Computed values

NiCoSrBaO<sub>5</sub> [Pmmm, No. 47], -4.5% biaxial strain in the (100) plane
functional: PBE
longest distance from Sr to its first shell of neighbours: 2.707 Å
strain normal to the (100) plane: 5.089 %

Ca2ScNbO6 [P4/mmm]
functional: r2SCAN
remark: doubtful
hole mass (harmonic mean over directions): 1.380 m_e

Ga<sub>4</sub>CaO<sub>7</sub> [C2/c, No. 15], -2% uniaxial strain along [001]
functional: PET-MAD-S 1.6 (machine-learned potential)
volume: 13.4 Å³ per atom
experiment: unstrained Ga4CaO7 (C2/c): volume 13.36 Å³/atom (diffraction)

AlGa<sub>2</sub>BN<sub>4</sub> [Pm, No. 6]
functional: SevenNet-l3i5 (machine-learned potential)
lowest optical phonon at the zone centre (negative if imaginary): -365.2 cm⁻¹

SnSb<sub>7</sub> [R3m, No. 160], +1% uniaxial strain along [11-20]
functional: LDA
volume: 29.3 Å³ per atom

FeSb<sub>2</sub> [Pnnm, No. 58], started as Pnnm
functional: PBEsol
remark: doubtful
density of states within about 0.2 eV of the Fermi level: 0.490 states/eV per atom

In3GaP3As [Amm2]
functional: HSE06+D3(BJ)
calculated smallest direct gap: 1.290 eV

CaAl2Si2-type Mg<sub>2</sub>BaAs<sub>2</sub>
functional: PBE
density: 4.074 g/cm³
mean distance to the nearest neighbour: 2.850 Å
lattice constant a: 4.512 Å
lattice constant c: 7.765 Å
mean distance from the Ba site to its 6 nearest neighbours: 3.354 Å